| crystal | space group | system | functional | volume per atom [Å^3/atom] | measured |
|---|---|---|---|---|---|
| Ti$_{2}$Co$_{7}$ intermetallic | Fmmm | - | EAM (force field) | 12.6 | - |
| Ta3Sb | Pm-3n | - | LAK | 19.0 | volume = 18.24 Å³/atom (diffraction) |
| Pd$_{2}$In$_{3}$ intermetallic | P$\bar{3}$m1 | (0001)-plane biaxial strain: +2.4% | GGA-PBEsol | 20.3 | - |
| Pt$_{2}$Te$_{2}$Se$_{3}$S$_{5}$ | P1 | - | rVV10 | 23.8 | - |
| BeHg$_{3}$S$_{4}$ (beryllium mercury sulfide) | I$\bar{4}$2m | - | vdW-DF2 | 25.0 | - |
| Au$_{2}$AgSn intermetallic | R3m | - | HSE12+SOC | 21.2 | - |
| Sc$_{2}$V$_{3}$Fe intermetallic | P6$_{3}$/mmc | - | r2SCAN meta-GGA | 15.7 | - |
| InGa$_{3}$Al$_{3}$P$_{7}$ (indium gallium aluminum phosphide) | R3m | - | PET-OMAD-S (machine-learned potential) | 21.0 | - |
| NiAu$_{7}$ intermetallic | I4/mmm | - | HSE06 hybrid DFT | 16.8 | - |
| Mo2WGe2 | P4/mbm | - | PET-OMat-S (machine-learned potential) | 15.5 | - |
| W$_{2}$Mo$_{2}$Se$_{3}$Te$_{5}$ | Cm | at 4 gigapascals | rev-vdW-DF2 | 21.9 | - |
| B-type Sc$_{2}$O$_{3}$ | C2/m | at 3 gigapascals | r2SCAN+D3(BJ) | 10.8 | Sc2O3 (Ia-3) at ambient pressure: volume = 11.89 Å³/atom (296 K, diffraction) |
| Y$_{2}$CoPdSi$_{2}$ (yttrium cobalt palladium silicide) | Pmmn | - | GGA-PBE | 17.9 | - |
| ThFe$_{2}$Si$_{2}$ (thorium iron silicide) | I4/mmm | [100] axis strained uniaxially by -1.2% | GGA-PBEsol | 15.2 | - |
| SmCoSi (samarium cobalt silicide) | P4/nmm | at 9 gigapascals | GGA-PBEsol | 16.0 | - |
| CoPtF$_{6}$ (cobalt platinum fluoride) | R$\bar{3}$ | - | PBEsol+U | 12.3 | volume = 12.46 Å³/atom (diffraction) |